tetragonal SrAg4 (I4/mmm, No. 139), +0.8% (100) biaxial strain by PBEsol -> mean atomic volume 22.3 Å3/atom
Cu4NiAl5 (P4/mmm) by PBEsol -> mean atomic volume 12.6 Å3/atom
FeCoSe3 (Cmc21) by PBEsol -> mean atomic volume 15.3 Å3/atom
triclinic C4H16B5NO11 (P1, No. 1), -0.75% (001) biaxial strain by rVV10 (remark: doubtful: the cell isn't fully relaxed) -> mean atomic volume 9.2 Å3/atom; vs measured: unstrained C4H16B5NO11 (P1): volume = 9.50 Å³/atom (120 K, diffraction)
Cu2HgGeTe4 (Fmm2) by PET-MAD-S 1.6 (machine-learned potential) -> mean atomic volume 28.8 Å3/atom
rhombohedral BaSrLa2N2O2 (R3m, No. 160), R3m atomic arrangement with 40% mixed pairs by r2SCAN -> mean atomic volume 19.0 Å3/atom
monoclinic In5GaN5As (Cm, No. 8) by PBEsol -> mean atomic volume 16.4 Å3/atom
InS (P41212) by HSE06 -> mean atomic volume 33.7 Å3/atom; vs measured: InS (Pnnm): volume = 23.29 Å³/atom (diffraction)
cubic CaH2 (calcium hydride) (Fm-3m, No. 225), +0.5% (001) biaxial strain by HSE06 -> mean atomic volume 13.4 Å3/atom; vs measured: unstrained CaH2 (Pnma): volume = 12.25 Å³/atom (150 K, diffraction)
CdHg2Zn2S5 (R3m) by PBEsol -> mean atomic volume 22.8 Å3/atom
LaFe3Ge2 (P63/mmc), no spin by PBEsol -> mean atomic volume 15.9 Å3/atom
cubic RuPtP (F-43m, No. 216), -1% (110) biaxial strain by r2SCAN -> mean atomic volume 14.3 Å3/atom
rhombohedral GeSi8C (R3m, No. 160) by r2SCAN -> mean atomic volume 18.4 Å3/atom
tetragonal TaCo4Al5 (P4/mmm, No. 123) by r2SCAN+rVV10 -> mean atomic volume 12.2 Å3/atom
trigonal In2AlN2Sb (P3m1, No. 156) by r2SCAN -> mean atomic volume 19.1 Å3/atom
Nb5Mo3 (P4/mmm), at 20 GPa by OFR2 -> mean atomic volume 15.4 Å3/atom
rhombohedral RuCo2Ni2Si10 (R3m, No. 160), -1.2% (0001) biaxial strain by r2SCAN -> mean atomic volume 12.9 Å3/atom
WO3 (P6/mmm) by PBEsol -> mean atomic volume 10.7 Å3/atom; vs measured: WO3 (P21/c): volume = 13.24 Å³/atom (diffraction)
Mo3Co3Pt2 (Pmm2) by PBEsol -> mean atomic volume 13.7 Å3/atom
rhombohedral Mg2CoZn3 (R-3m, No. 166) by HISS -> mean atomic volume 15.0 Å3/atom
tetragonal NiPt6In (P4/mmm, No. 123), +2% (100) biaxial strain by MACE-MPA-0 (machine-learned potential) -> mean atomic volume 15.8 Å3/atom
cubic TiNi4Pt (F-43m, No. 216), at p = 10 GPa by r2SCAN -> mean atomic volume 11.5 Å3/atom
trigonal NbW3Se7Te (P3m1, No. 156), ε_[1-100] = +1.5%, uniaxial by HSE06+D3(BJ) -> mean atomic volume 19.8 Å3/atom
tetragonal YAu5Al2 (I4/mmm, No. 139) by r2SCAN -> mean atomic volume 18.0 Å3/atom
hexagonal CaLiAs (P-6m2, No. 187) by r2SCAN -> mean atomic volume 21.4 Å3/atom
tetragonal BaLaN (P4/nmm, No. 129) by SevenNet-0 (machine-learned potential) (remark: doubtful: it relaxed to a cell whose proportions differ from the given one's by over 8%) -> mean atomic volume 34.0 Å3/atom
monoclinic CsTaAs2O8 (C2/m, No. 12), -1% (010) biaxial strain by HSE06 -> mean atomic volume 18.3 Å3/atom
YGe2TaO8 (I-4m2), +3% uniaxial strain along [001] by CHGNet 0.3.0 (machine-learned potential) -> mean atomic volume 12.4 Å3/atom
La8As2Sb2SeS3 (C2/m) by PBEsol -> mean atomic volume 28.1 Å3/atom
hexagonal CaAl2As2 (P63/mmc, No. 194) by r2SCAN -> mean atomic volume 23.3 Å3/atom
cubic Rb2PdH6 (Fm-3m, No. 225), -0.5% (001) biaxial strain by PET-OMat-S+D3(BJ) (machine-learned potential) -> mean atomic volume 16.5 Å3/atom
HfNi2As2 (I4/mmm) by AM05 -> mean atomic volume 14.5 Å3/atom